First-principles data

According to vdW-DF3-opt1, a tin-on-indium substitution (next to 4 Ga and 8 In) in BiGaIn6 (P4/mmm, #123) (substitution level 1/24) has a density of states N(E) averaged over approximately E_F ± 0.4 eV of 0.461 states/eV per atom.
At the DFT (r2SCAN) level, WB (C2/c) shows an a of 3.163 angstrom, a unit-cell parameter b of 8.455 angstrom and a length of lattice vector c of 3.094 angstrom.
According to r2SCAN+rVV10, Ni5O8(1 0 0) surface (C2/m, #12) (film thickness 13.5 Å) (remark: not the ground state) has an ionization potential (IP) of 5.52 eV.
According to DFT (PBEsol), Se substituting for Ge in ilmenite-type MgGeO3 (R-3) (1 in 8) has a calculated largest energy gap near the Fermi level of 2.700 eV and a calculated HOMO-LUMO gap of 2.700 eV. In the lab, undoped MgGeO3 (Pbca) shows an optical gap of 5.68 eV (polycrystal, 295 K, diffuse reflectance).
According to hybrid DFT (HSE06), Al3Co2Fe(1 1 0) surface (P4/mmm, #123) (film thickness 6.0 Å) has a calculated bandgap of 0.00 eV.
According to vdW-DF3-opt2, the (100) surface of YPdBi2 (P4/nmm) (9.2 Å film) (remark: doubtful) has a density of states N(E) averaged over approximately E_F ± 0.2 eV of 0.522 states/eV per atom.
According to PBEsol+D3, the (100) surface of SrTe2 (I4/mcm) (13.8 Å film) has an EA of 3.79 eV.
According to SevenNet-l3i5 (machine-learned potential), a neutral O vacancy (site 5 of 7) in MgZn6O7 (R3m) (42-atom cell, from the pure elements) has a formation energy of 3.98 eV.
According to r2SCAN+SOC, MgMoZr2 (P4/mmm, #123) has a V/N of 20.6 A^3/atom.
At the AM05 level, AuInTe3Zr (P-1, #2) shows a calculated HOMO-LUMO gap of 0.000 eV.
At the MACE-MPA-0 (machine-learned potential) level, Pd5V4 (I4/mmm, #139) shows a C44 of 93.46 GPa, a Poisson's ratio (Hill) of 0.332, an isotropic aggregate V_P of 5.040 km/s, a polycrystalline shear wave velocity of 2.529 km/s and a Debye temperature from elastic wave velocities of 346.1 K.
At the DFT (PBEsol) level, CoCu2Ni (P-6m2, #187) shows an isotropic aggregate V_P of 5.651 km/s, a polycrystalline shear wave velocity of 2.860 km/s and a Debye temperature from elastic wave velocities of 431.2 K.
According to HSEsol, the (10-10) surface of Y4Zn3Sn (R-3m) (4.4 Å film) (remark: doubtful: it includes the strain energy of another functional's geometry) has a specific surface energy of 1.25 J/m².
At the DFT (PBEsol) level, ClH2O2Tb(0 1 0) surface (P21/m, #11) (film thickness 5.4 Å) (remark: not the ground state) shows a total magnetic moment per atom of 1.00 Bohr magnetons per atom.
At the DFT (LDA) level, a gallium-on-boron substitution (site 2 of 2) in AlB2P3 (P63mc, #186) (substitution level 1/16) (remark: doubtful: it includes the strain energy of another functional's geometry) shows a substitution energy of 0.45 eV.
According to DFT (PBEsol), an aluminum-on-mercury substitution (site 3 of 3) in Cd4Hg3MgS8 (P3m1, #156) (substitution level 1/9) has a substitution energy of -1.53 eV.
According to r2SCAN+rVV10, a tin-on-cobalt substitution in Co8RhS8 (I4/mmm, #139) (substitution level 1/16) (remark: doubtful: it includes the strain energy of another functional's geometry) has a substitution energy of 3.30 eV.
At the DFT (r2SCAN) level, ordered Al2Te1.5S1.5 (Cm, #8) shows a formation energy of -0.91 eV per atom.
According to DFT (PBEsol), Sr2TaTiNi2As4 (C222) has an incompressibility of 76 GPa.
At the DFT (PBEsol) level, Cu2InRh(1 0 0) surface (I-4m2, #119) (film thickness 3.9 Å) shows a specific surface energy of 1.56 J/m².
According to WC, SiTiZr(1 0 0) surface (P4/nmm, #129) (film thickness 5.6 Å) has an E_vac − E_F of 3.27 eV.
According to hybrid DFT (HSE06), Ba3Cl2Si(1 0 0) surface (Immm, #71) (film thickness 4.7 Å) has an ionization potential (IP) of 2.23 eV.
At the MACE-MPA-0 (machine-learned potential) level, In substituting for Au (next to 4 Au and 8 Pd) in TiPd4Au3 (C2/m) (1 in 12) shows a substitution energy of -1.01 eV.
At the DFT (LDA) level, Mo3Se2Te6Ti (P3m1, #156) (remark: doubtful: it includes the strain energy of another functional's geometry) shows a formation energy of -0.46 eV per atom.
According to r2SCAN+D3(BJ), PS9Se2Ta2W4 (P1, #1) (close dopant pair) has an a of 9.127 angstrom, a unit-cell parameter b of 9.193 angstrom, a length of lattice vector c of 10.25 angstrom and a minimum distance between the two phosphorus atoms of 2.297 angstrom.
At the DFT (r2SCAN) level, Hf3Zn2(1 0 1) surface (P4/mmm, #123) (film thickness 9.5 Å) shows a density of states N(E) averaged over approximately E_F ± 0.2 eV of 0.791 states/eV per atom.
At the SevenNet-0 (machine-learned potential) level, a fluorine-on-oxygen substitution (site 2 of 3) in O5Ru2 (C2/c, #15) (substitution level 1/20) shows a substitution energy of -1.29 eV.
At the DFT (LDA) level, a germanium-on-oxygen substitution (site 5 of 5) in β-O5V2 (substitution level 1/20) (remark: doubtful: the moment doesn't fit the electron count, so bands are partly filled on this k-mesh) shows a net magnetic moment of the simulation cell (spin only) of 3.779 μ_B and a highest spin magnetic moment among all atomic sites of 1.080 μ_B.
At the DFT (r2SCAN) level, a neutral germanium monovacancy (site 3 of 3) in CGe5Si6 (P1, #1) (relative to the pure elements, supercell of 36 atoms) shows a formation energy of 2.62 eV.
At the DFT (PBEsol) level, a neutral native nitrogen interstitial in Mo3N4Zr3 (R32, #155) (supercell size: 40 atoms) shows a density of states N(E) averaged over approximately E_F ± 0.4 eV of 0.491 states/eV per atom.
According to MACE-MPA-0 (machine-learned potential), V2Ni10AsP (I4/mmm) has a formation energy of -0.25 eV per atom.
At the hybrid DFT (HSE06) level, BiBr6CdCs(11-20) surface (P312, #149) (film thickness 3.6 Å) shows an ionization potential (IP) of 7.16 eV.